Computed values

At the HSE06 level, perovskite neodymium scandate (structure relaxed at the r²SCAN level) (remark: 4f levels left out) shows a calculated bandgap of 6.12 eV. As measured, NdScO3 (Pnma) has an optical gap of 5.52 eV (extrapolated as a direct edge, at an unstated temperature, by spectroscopic ellipsometry, on a film).

According to B3LYP, cubic CaTiO3 (Pm-3m) has a calculated bandgap of 3.68 eV. In experiments on CaTiO3 (Pnma), the band gap is 3.5 eV (powder).

At the G0W0 from r²SCAN level, Ag2NbS8P2 (#62) (structure relaxed at the r²SCAN level) shows a calculated bandgap of 2.88 eV.

At the PBE+D3 level, CdCl2-type nickel iodide shows a calculated bandgap of 0.27 eV. Experiment gives NiI2 (R-3m) a band gap of 1.8 eV (single crystal, 100 K, photoconductivity).

According to PBEsol, chalcopyrite silver indium telluride has a calculated bandgap of 0.07 eV. In the lab, it shows a band gap of 0.96 eV.

According to GLLB-SC, Cs2In2Te6O16 (#2) (structure relaxed at the r²SCAN level) has a calculated bandgap of 5.16 eV.

At the DD-r²SCANH with spin-orbit coupling level, YNaTe4O10 (#133) (structure relaxed at the r²SCAN level) shows a calculated bandgap of 5.68 eV.

At the PBE0 level, beryllonite (NaBePO4) (P21/c) shows a calculated bandgap of 8.35 eV.

According to HSE06, beta-selenium tetrachloride (remark: it relaxed far from the starting structure) has a calculated bandgap of 4.14 eV.

According to HSEsol, BiTeI (P3m1) has a calculated bandgap of 1.63 eV. When BiTeI (P3m1) is measured, the optical gap is 0.46 eV (E parallel to c, possibly direct transition).

According to BEEF-vdW, triclinic copper tungstate has a calculated bandgap of 0.81 eV. In experiments on it, the band gap is 2.3 eV.

According to G0W0 from PBE, ZnYCsSe3 (#63) (after r2SCAN+rVV10 structural relaxation) has a calculated bandgap of 3.59 eV. Experimentally, it has a band gap of 2.41 eV ((010) face, optical).

According to HSEsol, calcite-type gallium borate has a calculated bandgap of 6.48 eV.

At the HSE06+D3 level, lithium perchlorate (#62) shows a calculated bandgap of 8.64 eV.

According to PBE, CdSb-type zinc monoantimonide has a calculated bandgap of 0.00 eV. As measured, ZnSb (Pbca) has a band gap of 0.56 eV (orthorhombic, 0 K).

According to LAK, stannite-type copper cadmium tin selenide (structure relaxed at the r²SCAN level) has a calculated bandgap of 0.19 eV. Experiment gives Cu2CdSnSe4 (I-42m) a band gap of 0.89 eV.

At the r²SCAN+D3 level, layered LiVO2 (R-3m) shows a calculated bandgap of 0.48 eV.

According to HSE06, BGSe (#7) (after r2SCAN+rVV10 structural relaxation) has a calculated bandgap of 2.61 eV. Experiment gives it a band gap of 2.64 eV.

According to B3LYP, Mo3Ni2O8 (#186) (structure from r2SCAN with a Hubbard U correction) has a calculated bandgap of 2.97 eV. In the lab, it shows a band gap of 1.7 eV (polar hexagonal A2Mo3O8 (kamiokite type), single crystal, optical transmittance).

At the vdW-DF-cx level, pyrite-type MnTe2 (Pa-3) shows a calculated bandgap of 0.00 eV.

According to DD-r²SCANH with spin-orbit coupling, Ag2RbSbS4 (#154) (after r2SCAN+rVV10 structural relaxation) has a calculated bandgap of 2.11 eV.

According to mBJ, ZnErCsTe3 (#63) (after r2SCAN+rVV10 structural relaxation) (remark: 4f levels left out) has a calculated bandgap of 2.09 eV. Experiment gives it a band gap of 2.12 eV (approximate value).

At the CAM-B3LYP level, KH3Se2O6 (Pbcn) (on the r2SCAN+rVV10 structure) shows a calculated bandgap of 9.27 eV. Experimentally, it has an optical gap of 4.9 eV (single crystal, 298 K, approximate value, optical absorption edge).

At the r²SCAN0 level, chromium(II) orthosilicate (#70) shows a calculated bandgap of 5.11 eV.